Calculated properties

compound	system	functional	calculated smallest valence-to-conduction band gap at the same k-point [eV]	expt.
monoclinic lanthanum niobate	(001) biaxial strain, ε_∥ = +2.4%, ε_⊥ = 0	DD-PBE0	6.135	LaNbO4 (C2/c): optical gap = 4.35 eV (from a fit that allows for excitons, at an unstated temperature, by diffuse reflectance, on a powder)